First-principles data

BaCaMo2N2 (P-4m2, No. 115) was studied in MS-PBEl, where its volume equals 19.3 Å³ per atom.

Nb2SiSb3 (P-4m2, No. 115) was studied in SevenNet-l3i5 (machine-learned potential), where its volume equals 20.5 Å³ per atom.

Ta3Nb4 (I4/mmm) (+0.75% biaxial strain in the (110) plane) was studied in hybrid DFT (HSE06), where its volume equals 18.0 Å³ per atom.

Ba2Sr2Ca4Si3Ge (I4mm, No. 107) was studied in PET-OMAD-S (machine-learned potential), where its volume equals 31.5 Å³ per atom.

Within MACE-MPA-0 (machine-learned potential), RhCu3Ag (Cm, No. 8) is found to have a volume of 13.7 Å³ per atom.

Ge3Sn6C (R3m, No. 160) was studied in hybrid DFT (HSE06), where its volume equals 27.4 Å³ per atom.

Ba4CuZn (P4/mmm, No. 123) was studied in rVV10, where its volume equals 40.9 Å³ per atom.

MgAg2PbSe4 (I-42m) was studied in DFT (LDA), where its volume equals 26.7 Å³ per atom.

GaAl3P3As (Pm, No. 6) was studied in DFT (PBEsol), where its volume equals 21.0 Å³ per atom.

Within PET-OMat-S (machine-learned potential), GaAlN2 (P4/mmm) (at 6 GPa) is found to have a volume of 8.9 Å³ per atom.

Li3Te2 (P-3m1, No. 164) was studied in PBEsol+D3(BJ), where its volume equals 21.2 Å³ per atom.

Within PET-OMat-S (machine-learned potential), Pt3RhCu2Al6 (I4mm, No. 107) is found to have a volume of 14.1 Å³ per atom.

RhAl3S6 (R-3, No. 148) (-0.8% [0001] uniaxial strain) was studied in DFT (r2SCAN), where its volume equals 17.4 Å³ per atom.

Rb3K3OTe2 (Fmm2) was studied in SevenNet-0 (machine-learned potential), where its volume equals 36.5 Å³ per atom.

CdMgSSe (Cm, No. 8) was studied in DFT (r2SCAN), where its volume equals 25.7 Å³ per atom.

AgZn2AlSO3 (Cm, No. 8) was studied in DFT (LDA), where its volume equals 13.3 Å³ per atom.

PtAl4Si (P4/mmm, No. 123) was studied in DFT (PBEsol), where its volume equals 17.3 Å³ per atom.

Within DFT (PBEsol), Ti3Mn2Fe (P4/mmm, No. 123) ((001)-plane biaxial strain: +1.5%) is found to have a volume of 12.9 Å³ per atom.

Within DFT (r2SCAN), Lu2BiPO6 (R3m, No. 160) (remark: doubtful: two programs disagree under PBEsol) is found to have a volume of 16.5 Å³ per atom.

Within DFT (r2SCAN), HfZr2TiN4 (Pmm2, No. 25) is found to have a volume of 11.4 Å³ per atom.

Within DFT (PBEsol), BaSrNi2Si2 (Imma, No. 74) is found to have a volume of 23.9 Å³ per atom.

In the lab, CdTe (F-43m) shows a volume of 34.01 Å³/atom (diffraction). cadmium(II) telluride was studied in DFT (LDA), where its volume equals 33.1 Å³ per atom.

Within DFT (r2SCAN), Ba4Mg3ZnAl2 (Cm, No. 8) is found to have a volume of 33.9 Å³ per atom.

Within DFT (r2SCAN), In5NP4 (I-4, No. 82) is found to have a volume of 23.3 Å³ per atom.

Within DFT (LDA), Ca2BaTe3 (P-3m1, No. 164) is found to have a volume of 33.3 Å³ per atom.

Within rMS-RPBEl, ZnCo2In (P4/mmm, No. 123) is found to have a volume of 13.3 Å³ per atom.

Ca3Sc4O9 (R3, No. 146) was studied in MACE-MPA-0 (machine-learned potential), where its volume equals 13.3 Å³ per atom.

Experimentally, SrMgSn (Pnma) has a volume of 29.35 Å³/atom (diffraction). SrMgSn (Pnma, No. 62) was studied in PET-OMAD-S (machine-learned potential), where its volume equals 28.7 Å³ per atom.

Ba2SrAg (P4mm, No. 99) was studied in HSEsol+SOC, where its volume equals 44.7 Å³ per atom.

Within SevenNet-l3i5+D3(BJ) (machine-learned potential), WMo2S5Te (P3m1) is found to have a volume of 18.2 Å³ per atom.

Within rMS-RPBEl, PdPtSn2 (Pmn21, No. 31) is found to have a volume of 19.3 Å³ per atom.

Measurements on Mg2PN3 (Cmc21) find a volume of 10.87 Å³/atom (diffraction). Within DFT (r2SCAN), Mg2PN3 (Cmc21, No. 36) is found to have a volume of 10.7 Å³ per atom.